Calculated properties

AgAuCu2In8 (P422) was studied in PET-OMat-S (machine-learned potential), where its V/N equals 22 Å³/atom.
ScGa2BN4 (P3m1) was studied in r2SCAN, where its ΔHf equals -0.7 eV/atom.
Within HSE06@PBE, a 2D sheet of ordered SnS0.5Se1.5 (remark: doubtful) is found to have an E_vac − E_CBM of 5.0 eV.
Within LDA, silica (SiO2) (Ima2) is found to have a V/N of 18 Å³/atom. Experimentally, SiO2 (P3221) has a volume of 12.56 Å³/atom (diffraction).
Within LDA+U, CsRbMnHgF6 (P4/nmm) (remark: doubtful) is found to have a conduction-band effective mass of 1.39 m_0.
Within SevenNet-0 (machine-learned potential), Pt2NiCu9 (P4/mmm) (-3% biaxial strain in the (110) plane) is found to have an energy relative to the unstrained structure of 16.77 meV per atom and a half-trace of the in-plane stress tensor (compression negative) of -7.210 GPa.
Within r2SCAN+SOC, cubic perovskite AlBiO3 (at 2.5 GPa) is found to have a computed direct gap Eg,dir of 1.915 eV.
Within SCC-DFTB (tight binding), open-framework silicon (Si24) (Cmcm) is found to have a V/N of 22 Å³/atom. As measured, Si (Fd-3m) has a volume of 20.02 Å³/atom (298 K, diffraction).
Within B3LYP, ZrO2 (Pbcn) is found to have a computed band-gap energy of 6.2 eV. Experiment gives ZrO2 (phase not stated) a band gap of 5.8 eV.
Within SCAN, defect chalcopyrite zinc gallium telluride is found to have a computed band-gap energy of 1.2 eV. When ZnGa2Te4 (I-4) is measured, the band gap is 1.35 eV (defect chalcopyrite, 298 K, structure assignment uncertain).
Within HSE06, hexagonal FeSe (P63/mmc) is found to have a max. atomic spin moment ms of 3.525 Bohr magnetons.
Cr3Co4CuO12 (Im-3) was studied in PBE+U, where its max. atomic spin moment ms equals 3.000 Bohr magnetons.
Within PBEsol, V3PdHg8 (P4/mmm) (remark: doubtful: the average over energy may be far from the value at the Fermi level itself, and can even change the other way) is found to have an average DOS within approximately ±0.4 eV of the Fermi level of 0.756 states/eV per atom.
cubic Laves phase ZrNi2 was studied in PBEsol, where its average DOS within approximately ±0.2 eV of the Fermi level equals 1.016 states/eV per atom.
Within revPBE, ZrZn2Ga (P4/mmm) is found to have an average DOS within approximately ±0.2 eV of the Fermi level of 0.327 states/eV per atom and a Fermi velocity averaged over the Fermi surface of 6.122 10⁵ m/s.
Mg3VO4 (Pm-3m) was studied in HSE06, where its computed band-gap energy equals 2.9 eV.
silver chromium disulfide (AgCrS2) (R3m) (-2% biaxial strain in the (0001) plane) was studied in HSEsol, where its computed band-gap energy equals 1.7 eV.
ordered Ge0.5Si0.5S2 (I-4) (+1.2% uniaxial strain along [110]) was studied in HSE06, where its computed direct gap Eg,dir equals 3.701 eV.
Within SevenNet-0+D3(BJ) (machine-learned potential), rock-salt gallium nitride (Fm-3m) (-3% biaxial strain in the (001) plane) is found to have a wavenumber of the lowest-lying optical phonon at the Brillouin zone centre (negative if imaginary) of -233.3 1/cm.
Within PBE, Hf4CN (I-4m2) is found to have an average DOS within approximately ±0.2 eV of the Fermi level of 0.382 states/eV per atom.
Within HSE06@PBE, In2AlN3 (P-3m1) (+1.2% uniaxial strain along [11-20]) is found to have a computed direct gap Eg,dir of 1.841 eV.
PbZnSeTe (P3m1) was studied in r2SCAN+rVV10, where its computed direct gap Eg,dir equals 1.579 eV.
lutetium oxide (Lu2O3) (R-3c) was studied in PBEsol, where its wavenumber of the lowest-lying optical phonon at the Brillouin zone centre (negative if imaginary) equals 110.8 1/cm, its orientationally averaged electronic relative permittivity εr,∞ equals 4.347, its mean long-wavelength refractive index equals 2.085 and its optical birefringence (extraordinary minus ordinary) equals -0.065. As measured, Lu2O3 (Ia-3) has an electronic permittivity of 4 and a refractive index of 1.91 (ceramic).
Li2CdPb (Fm-3m) was studied in PBEsol (remark: without LO-TO splitting), where its ω_max(Γ) equals 290 1/cm.
Within PBEsol, sodium carbide (NaC) (I41/acd) is found to have a V/N of 18 Å³/atom. When it is measured, the volume is 17.13 Å³/atom (diffraction).
Cd4Zn2SeS5 (P3m1) was studied in MACE-MPA-0+D3(BJ) (machine-learned potential), where its second-order elastic constant C44 equals 9.90 GPa, its Poisson's ratio νH in the Hill approximation equals 0.384, its polycrystalline longitudinal sound velocity equals 4.039 km/s, its polycrystalline shear wave velocity equals 1.752 km/s and its ΘD (elastic) equals 204.8 K.
Within LDA, tetragonal stannous fluoride (+4.5% uniaxial strain along [001]) is found to have a computed band-gap energy of 3.2 eV.
CuPt-ordered In0.5Ga0.5P (R3m) (at 3 GPa) was studied in HSE06@PBE, where its computed band-gap energy equals 1.7 eV. In experiments on In0.5Ga0.5P (R3m) at ambient pressure, the band gap is 1.8 eV (spontaneously ordered sample, approximate value).
Within r2SCAN+D4, cinnabar mercury telluride is found to have a V/N of 31 Å³/atom. Measurements on HgTe (F-43m) find a volume of 33.70 Å³/atom (diffraction).
ordered Ge0.2Si0.8C (I-4) was studied in HSE06, where its computed band-gap energy equals 2.3 eV.
potassium cobalt fluoride (KCoF3) (P4/mmm) was studied in PBEsol, where its V/N equals 13 Å³/atom. As measured, KCoF3 (Pm-3m) has a volume of 13.49 Å³/atom (diffraction).
A 2D sheet of In2Ga2SSe3 (-1.5% biaxial strain in its plane) was studied in HSE06@PBE, where its computed direct gap Eg,dir equals 2.771 eV.